DFT results

Q: What does DFT (PBEsol) give for DyAg2In (Fm-3m)?
A: The lattice constant a is 6.902 Å, the density is 9.960 g/cm³, the mean distance to the nearest neighbour is 2.989 Å and the shortest distance between two atoms is 2.989 Å.
Measurements on it find a = 6.87 Å (diffraction).

Task: estimate the r2SCAN meta-GGA result for HfNbCoSi2 (C2/m).
Answer: lattice constant a 9.625 Å, lattice constant b 3.817 Å, lattice constant c 9.190 Å, density 8.729 g/cm³, mean distance to the nearest neighbour 2.404 Å and β of the conventional cell 119.4 °

Task: estimate the DFT (PBEsol) result for Ag3SF2 (C2/m).
Answer: lattice constant a 5.963 Å, lattice constant b 11.21 Å and lattice constant c 3.410 Å

Q: What does r2SCAN meta-GGA give for Ti2WMn3 (P4/mmm)?
A: The lattice constant a is 2.972 Å and the lattice constant c is 8.956 Å.

Task: estimate the r2SCAN meta-GGA result for Hf substituting for Ti in ZnTiF6 (P-31c) (1 in 6).
Answer: lattice constant a 4.991 Å, lattice constant c 9.275 Å, mean distance from the doped site to its 6 nearest neighbours 2.001 Å and change in volume per atom 1.757 %

Task: estimate the r2SCAN meta-GGA result for Pb7S5Se2 (I4/mmm).
Answer: lattice constant a 4.269 Å and lattice constant c 42.21 Å

Task: estimate the r2SCAN meta-GGA result for SrGeO3 (Pm-3m).
Answer: lattice constant a 3.803 Å

Q: What does r2SCAN meta-GGA give for Nb4WGe3 (C2/c)?
A: The lattice constant a is 11.32 Å, the lattice constant b is 10.10 Å and the lattice constant c is 5.119 Å.

Task: estimate the r2SCAN meta-GGA result for an Os-on-Fe substitution (OsFe) in Hf4FePt (P4/mcc) (1 of 4 replaced).
Answer: lattice constant a 6.402 Å, lattice constant c 5.639 Å, mean distance from the doped site to its 10 nearest neighbours 2.740 Å and change in volume per atom 1.429 %

Task: estimate the r2SCAN meta-GGA result for Ag3In2Sn2 (C2/m).
Answer: lattice constant a 13.74 Å, lattice constant b 4.813 Å, lattice constant c 5.211 Å, density 8.084 g/cm³, mean distance to the nearest neighbour 2.884 Å and β of the conventional cell 109.5 °

Q: What does r2SCAN meta-GGA give for a Sn-on-P substitution (SnP) (site 4 of 4) in InAl2BP4 (Pm) (1 of 16 replaced)?
A: The lattice constant a is 6.656 Å, the lattice constant b is 3.801 Å, the lattice constant c is 6.720 Å, the mean distance from the doped site to its 4 nearest neighbours is 2.585 Å and the change in volume per atom is 1.929 %.

Q: What does r2SCAN meta-GGA give for a Lu-on-Sr substitution (LuSr) (site 1 of 2) in Sr6S5Se (C2/m) (1 of 24 replaced)?
A: The lattice constant a is 7.403 Å, the lattice constant b is 12.83 Å, the lattice constant c is 7.407 Å, the mean distance from the doped site to its 6 nearest neighbours is 2.810 Å and the change in volume per atom is -1.749 %.